First-principles data

* C6N12O16 in P2_1/c, at 3 GPa: r²SCAN+D3(BJ)-ATM volume 10 Å³/atom; vs experimental value: C6N12O16 (P21/c) at ambient pressure: volume 12.14 Å³/atom (298 K, diffraction)
* PtCo3Al4 in P4/mmm, under uniaxial strain of +1.5% in the [110] direction: PET-MAD-S 1.6 (machine-learned potential) energy relative to the unstrained cell 0.888 meV/atom, uniaxial stress, positive in tension 0.943 GPa
* C10H14O4Pt in P-1, (001) plane strained biaxially by +0.5%: rVV10 mean electron effective mass 2.96 m_e
* copper(II) chloride in P2_1/c: MN15 net magnetic moment 0.3 μB/atom
* Sc4InC2Pb in P-6m2: LAK (remark: doubtful: it includes the strain energy of another functional's geometry) formation energy -0.6 eV/atom
* CoInSn in F-43m: r2SCAN density of states within about 0.2 eV of the Fermi level 0.713 states/eV per atom, mean Fermi velocity 5.891 10⁵ m/s, shear modulus (Hill average) 47.18 GPa, Young's modulus (Hill average) 123.2 GPa, elastic constant C11 176.6 GPa, elastic constant C12 69.87 GPa
* Au5In in P-62m: HSE06 density of states within about 0.2 eV of the Fermi level 0.249 states/eV per atom
* Pt3Mn4 in R3, at 10 GPa: MACE-MPA-0 (machine-learned potential) (remark: not the ground state) volume 14 Å³/atom